First-principles data

r²SCAN run on GaAlO₃ in #155, constrained to the InAlO₃ lattice finished: calculated E_gap = 3.19 eV [lab value: GaAlO3 (alloy, R-3c): band gap 6.45 eV (film, XPS energy-loss onset)]
PW91 run on PbSiGe₂ in #160, uniaxially strained by -2% along [11̄00] finished: calculated E_gap = 0.00 eV
GGA-PBEsol run on BaTaNb₂O₆ in #8 finished: calculated E_gap = 0.00 eV
LDA run on WTa3Se4Te4 in P3m1, +0.5% uniaxial strain along [0001] finished: calculated E_gap = 0.00 eV
PBEsol0 run on Ba₂SnTiO₆ in #123 finished: calculated E_gap = 4.29 eV
r²SCAN run on AlBN₂ in #187, at 2 GPa finished: calculated E_gap = 2.73 eV
PBE0@PBE run on In₂SeS in #187, -2% isotropic strain within the (0001) plane finished: calculated E_gap = 2.34 eV
r²SCAN run on Ag₅Bi₃Sb₄ in #25 finished: calculated E_gap = 0.00 eV
GGA-PBEsol run on zirconium diarsenide in #62, +4.5% biaxial strain in (100), no Poisson relaxation finished: calculated E_gap = 0.00 eV
GGA-PBE run on CoZnOTe in R3m, +1% biaxial strain in the (0001) plane finished: calculated E_gap = 0.00 eV
HSE06@PBE run on defect chalcopyrite cadmium gallium selenide, +1.5% biaxial strain in (110), no Poisson relaxation finished: calculated E_gap = 2.15 eV [lab value: unstrained CdGa2Se4 (I-4): band gap 2.43 eV]
GW (G0W0@PBE) run on KPbCO₃F in #187 finished: calculated E_gap = 5.21 eV